Computed values

formula & space group & system & method & remark & result & measured \\
\hline
zincblende Si$_{0.5}$Ge$_{0.5}$ & - & +1.2% biaxial strain in the (110) plane & GFN1-xTB (tight binding) & without LO-TO splitting & highest zone-center phonon 327 cm⁻¹ & Si0.5Ge0.5 (diamond-type random alloy, Fd-3m): highest zone-centre phonon = 490 cm⁻¹ (film, 300 K, Raman scattering) \\
GaLi$_{2}$ & P$\bar{6}$2m & - & rev-vdW-DF2 & - & formation energy -0.2 eV per atom & GaLi2 (Cmcm): formation enthalpy = -73.8 kJ/mol (by direct reaction calorimetry) \\
BaCu3Cr4O12 & R-3 & - & DFT-r2SCAN & - & magnetic moment 0.2 μB per atom & - \\
ordered Hf$_{0.25}$Ti$_{0.75}$Si & Pm & +3% uniaxial strain along [010] & DFT-r2SCAN & - & density of states within about 0.2 eV of the Fermi level 0.269 states/eV per atom & - \\
vanadium pentoxide & I4/mmm & - & rev-vdW-DF2 & - & density of states within about 0.2 eV of the Fermi level 0.311 states/eV per atom & - \\
TiPt3SSe7 & Pm & +0.8% uniaxial strain along [010] & PBE+D3(BJ) & doubtful: it relaxed to a cell whose proportions differ from the given one's by over 8% & density of states within about 0.4 eV of the Fermi level 0.263 states/eV per atom; energy relative to the unstrained cell 0.450 meV/atom; uniaxial stress, positive in tension 0.936 GPa & - \\
ordered Pd$_{2}$Ge$_{0.5}$Si$_{0.5}$ & Pmc2$_{1}$ & - & DFT-PBEsol & - & density of states within about 0.4 eV of the Fermi level 0.208 states/eV per atom & - \\
SnTiCaSrO$_{6}$ & I$\bar{4}$ & -1.5% biaxial strain in the (100) plane & DFT-PBE & doubtful & hole mass (harmonic mean over directions) 2.023 m_e & - \\
NiLiP$_{3}$O$_{9}$ & R3 & - & DFT-PBE & doubtful & calculated band gap 1.6 eV & - \\
Hf$_{2}$SrSnO$_{6}$ & P4/mmm & - & HSE06@PBE & - & calculated smallest direct gap 4.175 eV & - \\
CuPt-ordered Ga2PAs & R3m & +1.5% uniaxial strain along [0001] & GFN1-xTB (tight binding) & - & volume 23 Å³ per atom & - \\
ordered Ge$_{0.75}$Si$_{0.25}$ & P$\bar{3}$m1 & - & PET-OMAD-S (machine-learned potential) & - & lowest optical phonon at the zone centre (negative if imaginary) 51.17 cm⁻¹ & - \\
Al$_{3}$P$_{2}$As & P3m1 & - & SevenNet-0 (machine-learned potential) & - & shear modulus (Hill average) 35.03 GPa; Young's modulus (Hill average) 92.18 GPa; elastic constant C11 134.0 GPa; elastic constant C12 59.74 GPa; elastic constant C13 53.76 GPa; elastic constant C33 147.8 GPa & - \\
NiCuSeTe & R3m & at 8 GPa & DFT-PBEsol & - & change in volume -6.324 % & - \\
TiNb2MoCo8 & P-4m2 & +2% biaxial strain in the (100) plane & DFT-r2SCAN & doubtful & density of states within about 0.4 eV of the Fermi level 1.104 states/eV per atom; spin polarisation near the Fermi level -21.53 %; largest spin moment on one atom 1.839 μB & - \\
PbSiC$_{2}$ & Pmm2 & on the lattice of GeSiC2 & DFT-PBEsol & - & mean distance to the nearest neighbour 1.773 Å; mean distance from the Pb site to its 2 nearest neighbours 2.237 Å & - \\